cubic Ga4 Mn1 (Im$\bar{3}$m), -1% biaxial strain in the (001) plane; HISS; total magnetic moment per atom 0.00 μ_B/atom
monoclinic Ag2 Ni1 Pd5 (P2/m), on the lattice of Pd5PtAg2; DFT (r2SCAN); total magnetic moment per atom 0.26 μ_B/atom
tetragonal O2 Sb1 Sm2 (I4/mmm); PBEsol+SOC; total magnetic moment per atom 2.03 μ_B/atom
tetragonal Fe1 Mn3 Rh2 (P4/mmm); DFT (r2SCAN); total magnetic moment per atom 2.52 μ_B/atom
CoPtF6 (R-3), -0.8% biaxial strain in the (10-10) plane; DFT (PBEsol); total magnetic moment per atom 0.38 μ_B/atom
Cu2NiPbO4 (P2/m); vdW-DF-cx (remark: not the ground state); total magnetic moment per atom 0.24 μ_B/atom
cubic Fe1 Ga1 Mn1 Ni1 (F$\bar{4}$3m), at 10 GPa; DFT (r2SCAN); total magnetic moment per atom 1.02 μ_B/atom [observed: Fe1 Ga1 Mn1 Ni1 (F-43m) at ambient pressure: saturation moment per atom 0.8625 μB (5 K, SQUID magnetometry)]
TiCu2Pd (P4/mmm); MS1; total magnetic moment per atom 0.39 μ_B/atom